Simulation summary

Experiment gives V (Im-3m) at ambient pressure a volume of 13.72 Å³/atom (diffraction). When bcc V (at 6 GPa) is calculated with PET-MAD-S 1.6 (machine-learned potential), the V/N is 12.8 A^3/atom.
We ran rev-vdW-DF2 on CdSe₂Si in P6̄m2 and found that its cell parameter a is 4.330 Å, its lattice constant c is 12.51 Å, its calculated density is 4.880 g/cm^3 and its average nearest-neighbor distance is 2.539 Å.
When MoS₆TaW in P3m1 (-1.5% biaxial strain in the (0001) plane) is calculated with DFT (LDA), the calculated band gap is 0.00 eV.
We ran DFT-PBEsol on Fe₆Ge₆Zr in P6/mmm (+1.2% biaxial strain in the (11-20) plane) and found that its total magnetic moment per atom is 0.64 μB per atom.